Q: What does LDA give for rock-salt SrSe (space group Fm-3m)?
A: The average electronic part of the relative permittivity is 5.553, the directionally averaged long-wavelength refractive index is 2.357 and the Δn (ne − no) is 0.000.
In experiments on it, the electronic permittivity is 4.24 and the refractive index is 2.22 (at 589 nm).

Task: estimate the GGA-PBEsol result for tetragonal KNa₂VSe₄ (space group I-42m) (remark: doubtful).
Answer: average electronic part of the relative permittivity 5.719 and directionally averaged long-wavelength refractive index 2.391

Task: estimate the GGA-PBEsol result for monoclinic CaCdV₂O₇ (space group C2).
Answer: average electronic part of the relative permittivity 4.242 and directionally averaged long-wavelength refractive index 2.060

Q: What does GGA-PBEsol give for Cd4ZnHgS4Se2 (space group Cm) (remark: doubtful)?
A: The average electronic part of the relative permittivity is 7.714 and the directionally averaged long-wavelength refractive index is 2.777.

Task: estimate the HLE16 result for monoclinic BaMoO₄ (space group P2₁/m).
Answer: average electronic part of the relative permittivity 2.869 and directionally averaged long-wavelength refractive index 1.694

Task: estimate the GAM result for triclinic Ca₃SiO₄Br₂ (space group P-1).
Answer: average electronic part of the relative permittivity 3.251 and directionally averaged long-wavelength refractive index 1.803

Q: What does GGA-PBEsol give for Sc3Cu3SeS5 (space group P31m)?
A: The average electronic part of the relative permittivity is 11.43 and the directionally averaged long-wavelength refractive index is 3.381.

Task: estimate the LDA result for KBaSb (space group F-43m).
Answer: average electronic part of the relative permittivity 6.317, directionally averaged long-wavelength refractive index 2.513 and Δn (ne − no) 0.000

Task: estimate the GGA-PBEsol result for orthorhombic ordered Ba₀.₇₅Sr₀.₂₅O₂ (space group Immm).
Answer: average electronic part of the relative permittivity 3.610 and directionally averaged long-wavelength refractive index 1.900

Task: estimate the GGA-PBEsol result for tetragonal Li₂TlICl₂ (space group I-42m).
Answer: average electronic part of the relative permittivity 3.928 and directionally averaged long-wavelength refractive index 1.982

Q: What does r²SCAN+D3(BJ)-ATM give for BaCuAsS4 (space group I-4)?
A: The average electronic part of the relative permittivity is 6.307 and the directionally averaged long-wavelength refractive index is 2.511.

Task: estimate the GGA-PBEsol result for rhombohedral BeZn₃Te₃S (space group R3m).
Answer: average electronic part of the relative permittivity 8.105 and directionally averaged long-wavelength refractive index 2.847

Task: estimate the GGA-PBEsol result for orthorhombic ordered GaP₀.₇₅As₀.₁₂₅Sb₀.₁₂₅ (space group Amm2) (remark: doubtful).
Answer: average electronic part of the relative permittivity 11.90 and directionally averaged long-wavelength refractive index 3.449

Q: What does SG4 give for tetragonal Ba₂Sr₂P₂O (space group I4/mmm) (remark: doubtful)?
A: The average electronic part of the relative permittivity is 9.631 and the directionally averaged long-wavelength refractive index is 3.103.

Task: estimate the AK13 result for monoclinic CaMgSn₂P₄O₁₆ (space group C2/m).
Answer: average electronic part of the relative permittivity 2.692 and directionally averaged long-wavelength refractive index 1.641

Task: estimate the r²SCAN result for Rb2KTa2NbO9 (space group P3m1).
Answer: average electronic part of the relative permittivity 4.838, directionally averaged long-wavelength refractive index 2.200 and Δn (ne − no) -0.065

Q: What does GGA-PBEsol give for rhombohedral CaTlInPbBr₆ (space group R3)?
A: The average electronic part of the relative permittivity is 4.362 and the directionally averaged long-wavelength refractive index is 2.089.

Q: What does GGA-PBEsol give for monoclinic Al₂Si₂S₅O (space group Cm)?
A: The average electronic part of the relative permittivity is 6.678 and the directionally averaged long-wavelength refractive index is 2.584.

Task: estimate the GGA-PBEsol result for Mg5Zn2O7 (space group Immm).
Answer: average electronic part of the relative permittivity 3.755 and directionally averaged long-wavelength refractive index 1.938

Q: What does GGA-PBEsol give for trigonal AlIn₂Si₃C₃N₃ (space group P31m)?
A: The average electronic part of the relative permittivity is 6.750, the directionally averaged long-wavelength refractive index is 2.598 and the Δn (ne − no) is 0.087.

Q: What does GGA-PBEsol give for Mg3ZnAg2F10 (space group Cm)?
A: The average electronic part of the relative permittivity is 2.500 and the directionally averaged long-wavelength refractive index is 1.581.

Task: estimate the GGA-PBEsol result for tetragonal ordered CsBa₀.₅Sr₀.₅TeF (space group P4mm) (remark: doubtful).
Answer: average electronic part of the relative permittivity 5.095 and directionally averaged long-wavelength refractive index 2.257

Task: estimate the GGA-PBEsol result for orthorhombic ordered Na₀.₇₅Li₀.₂₅S (space group C222).
Answer: average electronic part of the relative permittivity 3.385 and directionally averaged long-wavelength refractive index 1.840

Q: What does GGA-PBEsol give for monoclinic ordered Cs₀.₅Rb₀.₅NaCuP (space group Pm) (remark: doubtful)?
A: The average electronic part of the relative permittivity is 8.115 and the directionally averaged long-wavelength refractive index is 2.849.

Task: estimate the GGA-PBEsol result for Y3NbO7 (space group C2221).
Answer: average electronic part of the relative permittivity 4.805 and directionally averaged long-wavelength refractive index 2.192

Q: What does SG4 give for monoclinic CdSnGe₂O₆ (space group C2/c)?
A: The average electronic part of the relative permittivity is 5.045 and the directionally averaged long-wavelength refractive index is 2.246.

Q: What does GGA-PBEsol give for cubic BaTiO₃ (space group Pm-3m)?
A: The average electronic part of the relative permittivity is 6.764, the directionally averaged long-wavelength refractive index is 2.601 and the Δn (ne − no) is 0.000.
Experimentally, it has a refractive index of 2.4 (cubic perovskite, single crystal). Experimentally, BaTiO3 (P4mm) has a size of the birefringence of 0.097 (single crystal, at 450 nm). Experimentally, BaTiO3 (tetragonal perovskite, P4mm) has an electronic permittivity of 5.3 (single crystal, ellipsometry).

Task: estimate the SOGGA result for monoclinic HZn₂BO₄ (space group P2₁).
Answer: average electronic part of the relative permittivity 2.756 and directionally averaged long-wavelength refractive index 1.660

Task: estimate the GGA-PBEsol result for orthorhombic CuBiSF₂ (space group Cmcm).
Answer: average electronic part of the relative permittivity 6.237 and directionally averaged long-wavelength refractive index 2.497

Q: What does GGA-PBEsol give for RbBaHgBi (space group F-43m) (remark: doubtful)?
A: The average electronic part of the relative permittivity is 19.68 and the directionally averaged long-wavelength refractive index is 4.437.

Q: What does GGA-PBEsol give for RbNaCuP (space group P21/m) (remark: doubtful)?
A: The average electronic part of the relative permittivity is 7.924 and the directionally averaged long-wavelength refractive index is 2.815.

Q: What does SOGGA11 give for monoclinic Be₃SeS₂ (space group C2/m)?
A: The average electronic part of the relative permittivity is 4.507 and the directionally averaged long-wavelength refractive index is 2.123.